DFT results

formula & space group & system & method & remark & result & measured \\
\hline
trigonal Se & P3121 & -1% uniaxial strain along [11-20] & GLLB-SC & doubtful & directionally averaged hole effective mass (harmonic mean) 0.404 m_0 & unstrained Se (trigonal, P3121): hole mass 1.4 m_e (density-of-states) \\
Al3PAs2 & I-4m2 & - & GW (G0W0@PBE) & - & computed direct band gap 2.496 eV & - \\
W5S6Se4 & Cm & -0.8% biaxial strain in the (001) plane & PBE+D3(BJ) & - & directionally averaged hole effective mass (harmonic mean) 0.708 m_0; ΔE vs. the undeformed cell 1.144 meV per atom; mean in-plane normal stress in the tension-positive convention -1.184 GPa & - \\
CoNiGeSi & Pmc21 & - & PET-OMAD-S (machine-learned potential) & - & V/N 12.3 Å^3/atom & - \\
sulvanite-type Cu$_{3}$NbS$_{4}$ & - & - & GGA-PBEsol & - & V/N 20.1 Å^3/atom & volume 20.80 Å³/atom (294 K, diffraction) \\
Ce2BaSnO6 & R3 & - & MACE-MPA-0+D3(BJ) (machine-learned potential) & - & V/N 17.1 Å^3/atom & - \\
rutile-type F$_{2}$Mn & - & - & SevenNet-l3i5 (machine-learned potential) & - & V/N 13.8 Å^3/atom & volume 13.11 Å³/atom (diffraction) \\
Hg$_{2}$PbTe$_{4}$Zn & Aem2, orthorhombic & - & GGA-PBEsol & - & V/N 35.5 Å^3/atom & - \\
Au$_{6}$Cs$_{4}$S$_{5}$ & P31m, trigonal & +4.5% biaxial strain in the (0001) plane & PET-MAD-S 1.6+D3(BJ) (machine-learned potential) & - & ΔE vs. the undeformed cell 7.543 meV per atom; mean in-plane normal stress in the tension-positive convention 0.840 GPa & - \\
Ag5Cu2In5 & P3m1 & - & rev-vdW-DF2 & - & electronic DOS in a window of about ±0.4 eV centered on the Fermi energy 0.348 states/eV per atom & - \\
GaAlN2 & P3m1 & -1.5% biaxial strain in the (11-20) plane & GGA-PBE & - & perpendicular strain ε$_{⊥}$ along the (11$\bar{2}$0) normal 0.965 % & - \\
Ga$_{4}$N$_{3}$Sb & P3m1, trigonal & at 0.5 GPa & GFN1-xTB (tight binding) & - & V/N 15.6 Å^3/atom & - \\
MgCuO₃ & R3̄ & - & GGA-PBE & - & magnetic moment 0.20 Bohr magnetons per atom & - \\
CdHgSeTe & R3m, rhombohedral & at 1 GPa & HSE06+D3(BJ) & - & computed direct band gap 0.347 eV & - \\
δ′-NNb & - & started as NiAs type & GGA-PBE & - & transverse elastic wave velocity in the polycrystal 4.718 km s⁻¹; elastic Debye temperature θ$_{D}$ 703.0 K & NNb (hexagonal epsilon-NNb, P63/mmc): transverse speed of sound 4.91 km/s (ceramic, 300 K, ultrasonic interferometry), Debye temperature 738 K (ceramic, 300 K, from elastic constants, ultrasonic interferometry) \\
AlNb & P$\bar{6}$m2, hexagonal & - & AM05 & - & V/N 16.8 Å^3/atom & - \\
NbTe$_{2}$ & - & isolated sheet & r2SCAN meta-GGA & - & vacuum work function 5.17 eV & - \\
C54 TiSi2 & Fddd & +1.5% uniaxial strain along [100] & GGA-PBE & - & distance from titanium to the furthest atom in its first coordination sphere 2.788 Å; average transverse strain -0.211 % & - \\
Fe$_{2}$PdRu & P4/mmm, tetragonal & at 8 GPa & GGA-PBEsol & doubtful & cell length a 2.983 Å; cell parameter along the c axis 5.608 Å; calculated density 10.62 g/cm3; avg. NN distance r$_{NN}$ 2.521 Å; shortest center-to-vertex distance in the Pd coordination polyhedron 2.558 Å; distance from palladium to the furthest atom in its first coordination sphere 2.983 Å & - \\
MgS$_{2}$SeZn$_{2}$ & P3m1, trigonal & - & HSE06@PBE & - & computed direct band gap 2.597 eV & - \\
PbBi2TiO6 & R3 & +1% biaxial strain in the (0001) plane & MACE-MPA-0+D3(BJ) (machine-learned potential) & - & ΔE vs. the undeformed cell 1.800 meV per atom; mean in-plane normal stress in the tension-positive convention 1.947 GPa & - \\
C$_{2}$PbTi$_{4}$Zn & P$\bar{6}$m2, hexagonal & - & GGA-PBEsol & - & computed band gap 0.00 eV & - \\
Br$_{6}$K$_{2}$PbSn & P4/mmm, tetragonal & at 2 GPa & LAK & - & computed band gap 1.07 eV & - \\
Ba$_{2}$BiO$_{6}$Ta & Fm$\bar{3}$m, cubic & - & GGA-PBE & - & computed direct band gap 2.533 eV & Ba2BiO6Ta (R-3): band gap 3.2 eV (film, 40 nm, optical absorption) \\